DFT results

At the SevenNet-0 (machine-learned potential) level, LiBaBi (P-6m2) shows a ΔH_f of -0.87 eV atom⁻¹.
According to DFT-PBEsol, v_{Si}^0 (4-fold site) in SrTiSi2 (Pmc2_1) (pure-element reservoirs, 32-atom supercell) has an energy of formation of 1.25 eV.
According to DFT (r2SCAN), a (110) slab of calcium dichloride (CaCl2) (Fm-3m) (slab thickness = 9.4 Å) has a CBM depth below vacuum of 1.41 eV.
At the r2SCAN0 level, a neutral P vacancy (site 6 of 7) in GaAl6P7 (Cm) (42-atom cell) shows a calculated energy gap between occupied and unoccupied states of 1.521 eV, a total spin magnetic moment of the cell of 1 μB and a largest single-site spin moment (m_max) of 0.150 μB.
According to DFT-PBEsol, As substituting for Se (next to 3 Mo) in WMoSe2Te2 (P3m1) (1 in 8) has a calculated energy gap between occupied and unoccupied states of 0.000 eV.
According to DFT-PBEsol, the (10-10) surface of MgS (P63mc) (3.5 Å film) has a CBM depth below vacuum of 2.65 eV.
At the DFT (r2SCAN) level, a (100) slab of triiron carbide (Fe3C) (approx. thickness 8 Å, Co instead of the outermost Fe) shows a magnetic moment per atom of 1.67 μ_B/atom.
At the DFT (r2SCAN) level, GaAlO3 (R-3) shows a ΔH_f of -2.69 eV atom⁻¹.
At the DFT-PBE level, a (10-10)-oriented PtCdAl2 surface (P-3m1) (slab thickness = 10.7 Å) (remark: doubtful: it includes the strain energy of another functional's geometry) shows a surface formation energy of 1.05 J/m^2.
At the PBEsol+D3(BJ) level, the (11-20) surface of S (Pm-3m) (5.3 Å film) (remark: doubtful: it includes the strain energy of another functional's geometry) shows a surface formation energy of 0.56 J/m^2.
At the DFT-PBE level, a (001)-oriented Co2Cu2Al surface (I4/mmm) (slab thickness = 21.9 Å) shows an avg. NN distance r_NN of 2.461 Å, a distance between the top and bottom atomic planes of the slab of 20.29 Å and a shortest interatomic distance of 2.441 Å.
According to RPBE, a (100) film of TaAs (about 9 Å thick) has a workfunction of 4.36 eV.
At the DFT (LDA) level, a (010)-oriented Cd5Se2Te3 surface (Cm) (slab thickness = 6.9 Å) shows a CBM depth below vacuum of 4.20 eV.
At the DFT-PBE level, Al2SbBi (I-42d) shows a ΔH_f of -0.05 eV atom⁻¹.
At the DFT-PBE level, the (010) surface of NbMnB2 (Amm2) (6.4 Å film) shows a calculated energy gap of 0.00 eV.
At the DFT (LDA) level, a neutral In vacancy (site 1 of 2) in ScInN2 (P2/m) (24-atom cell, from the pure elements) (remark: doubtful: it includes the strain energy of another functional's geometry) shows an energy of formation of 5.00 eV.
At the DFT (r2SCAN) level, TiNbO4 (Pmn2_1) shows a near-Fermi-level density of states (DOS, window half-width ≈ 0.4 eV) of 0.399 states/eV per atom.
According to SevenNet-l3i5 (machine-learned potential), Ti_{i}^0 in titanium orthosilicate (TiSiO4) (F-43m) (pure-element reservoirs, 24-atom supercell) has an energy of formation of 1.70 eV.
According to DFT-PBEsol, Cr2PAs (Pmn2_1) has a Debye temperature Θ_D from the average sound velocity of 595.0 K.
At the DFT-PBE level, C_{Si} in orthorhombic palladium monosilicide (substitution level 1/16) shows a near-Fermi-level density of states (DOS, window half-width ≈ 0.4 eV) of 0.303 states/eV per atom.
According to PBE+D3(BJ), a two-dimensional (2D) nanosheet of skippenite (Bi2Se2Te) (3-layer stack) has an ionization potential of 5.45 eV.
At the DFT-PBE level, AuAg9InBi (Amm2) (remark: doubtful: it includes the strain energy of another functional's geometry) shows a ΔH_f of 0.00 eV atom⁻¹.
At the DFT (r2SCAN) level, a (11-20) slab of dibarium nitride (Ba2N) (R-3m) (slab thickness = 7.8 Å) shows an avg. NN distance r_NN of 2.512 Å, a distance between the top and bottom atomic planes of the slab of 6.440 Å and a shortest interatomic distance of 2.500 Å.
At the DFT (r2SCAN) level, the (100) surface of Ti2SiGe3 (C2) (6.4 Å film) shows a workfunction of 4.30 eV.
According to HSE03, a (110)-oriented MgZnO2 surface (P4/mmm) (slab thickness = 4.2 Å) has a CBM depth below vacuum of 2.87 eV.
According to LAK, a (100)-oriented In2TeS surface (Pmn2_1) (slab thickness = 8.4 Å) has an ionization potential of 5.52 eV.
According to DFT-PBE, a (11-20) slab of CdZn3S4 (about 8 Å thick, orientation given in the ordered crystal's axes, with tellurium in place of the outermost sulfur) has a calculated energy gap of 2.24 eV.
In the lab, MgO (Fm-3m) shows a = 4.21 Å (powder, X-ray diffraction). According to DFT-PBE, magnesium monoxide (MgO) (Fm-3m) has an a-axis length of 4.256 Å.
According to DFT (LDA), TaSnSe4 (P2/m) has a cell volume per atom of 23.6 Å³/atom.
When GaN (P63mc) is measured, a = 3.19 Å (300 K). According to DFT-PBE, wurtzite gallium mononitride has an a-axis length of 3.218 Å and a lattice parameter c of 5.242 Å.
At the PBE+D3(BJ) level, Pt3Se4Te2 (P3m1) shows a cell volume per atom of 21.1 Å³/atom.
At the DFT (LDA) level, CsKTaCl6 (I-4m2) (remark: doubtful: it includes the strain energy of another functional's geometry) shows an E_mix (ref. Cs2TaCl6 and K2TaCl6, both Fm-3m) of 6.095 meV per atom.